| crystal | space group | system | observed | theory | remark | average volume per atom [Å3/atom] |
|---|---|---|---|---|---|---|
| ordered AlSe₀.₇₅S₀.₂₅ | No. 156 | - | - | PBE+D3(BJ) | - | 23.8 |
| Cu2ZnSnS4 | I-42m | - | Cu2ZnSnS4 (I-4): volume = 20.02 Å³/atom (293 K, diffraction) | r²SCAN | - | 19.8 |
| vacancy-ordered double perovskite PdCs₂I₆ | - | - | - | WC | - | 38.8 |
| Al₂GaIn₄P₇ | No. 160 | at p = 2 GPa | - | GFN1-xTB (tight binding) | - | 23.5 |
| ZnCoOS | No. 156 | -1.2% isotropic strain within the (0001) plane | - | MACE-MPA-0 (machine-learned potential) | - | 15.7 |
| W₃TaCN₃ | No. 156 | - | - | PET-MAD-S 1.6 (machine-learned potential) | - | 10.4 |
| Sc₂Cd₃SiO₈ | No. 8 | - | - | GGA-PBE | - | 13.2 |
| chalcopyrite MgSiN₂ | - | +1.6% strain applied along the [001] axis | - | GGA-PBE | - | 10.9 |
| BNbO₄ | No. 65 | - | BNbO4 (I41/amd): volume = 8.81 Å³/atom (diffraction) | rev-vdW-DF2 | - | 9.5 |
| ordered ZnS₀.₂Te₀.₈ | No. 160 | - | - | DFT-LDA | - | 25.4 |
| In3GaSe4 | P3m1 | +0.5% biaxial strain in the (11-20) plane | - | MACE-MPA-0+D3(BJ) (machine-learned potential) | - | 29.2 |
| B2 RuZr | Pm-3m | - | volume = 17.16 Å³/atom (diffraction) | r²SCAN | - | 17.3 |
| VNbTi₂Si₄ | No. 47 | - | - | r²SCAN | - | 14.4 |
| Pt₆GeSi₂ | No. 174 | +3% isotropic strain within the (0001) plane | - | rev-vdW-DF2 | - | 15.3 |
| Si₃Ge₂C₃ | No. 35 | +0.75% isotropic strain within the (001) plane | - | GFN1-xTB (tight binding) | - | 14.4 |
| AlNbAs₂ | No. 156 | at p = 12 GPa | - | GGA-PBEsol | - | 17.5 |
| Ni₂PtCoSi₄ | No. 6 | +1.2% isotropic strain within the (001) plane | - | r²SCAN | - | 12.8 |
| CuAl4 | Ccce | at 10 GPa | - | MACE-MPA-0 (machine-learned potential) | doubtful: it relaxed to a cell whose proportions differ from the given one's by over 8% | 15.2 |
| Si₂CGe | No. 115 | - | - | GGA-PBE | - | 15.3 |
| SnRuBa₂O₆ | No. 225 | - | - | GGA-PBE | - | 14.1 |
| AuMg₅ | No. 155 | - | - | r²SCAN | - | 19.8 |
| FeHfSr₂O₆ | No. 225 | +1.6% isotropic strain within the (001) plane | - | GGA-PBEsol | doubtful | 12.2 |
| MgPb4Se2Te3 | I-4m2 | - | - | r2SCAN+SOC | - | 39.9 |
| Na₆AsPS₄Se₄ | No. 1 | -0.5% isotropic strain within the (001) plane | - | GGA-PBEsol | - | 22.4 |
| Zn₂Cd₃BeS₆ | No. 156 | - | - | GGA-PBEsol | - | 21.1 |
| ordered CdS₀.₂₅Se₀.₇₅ | No. 6 | - | - | GGA-PBEsol | - | 27.3 |
| B₆P | No. 166 | - | - | GGA-PBEsol | - | 8.7 |
| Mo₃TaS₄Se₄ | No. 156 | - | - | GFN1-xTB (tight binding) | doubtful: it relaxed to a cell whose proportions differ from the given one's by over 8% | 18.6 |
| Sn₅Si₇ | No. 156 | -1.6% isotropic strain within the (10-10) plane | - | GFN1-xTB (tight binding) | - | 25.7 |
| T′-PdLa₂O₄ | - | at p = 2 GPa | PdLa2O4 (I4/mmm) at ambient pressure: volume = 14.82 Å³/atom (diffraction) | LAK | - | 15.2 |
| Ge2N2O | Cmc21 | +1% biaxial strain in the (001) plane | unstrained Ge2N2O (Cmc21): volume = 13.68 Å³/atom (diffraction) | PET-MAD-S 1.6 (machine-learned potential) | - | 14.0 |
| ReWSe₄ | No. 8 | -0.8% isotropic strain within the (100) plane | - | PBE+D3(BJ) | - | 19.5 |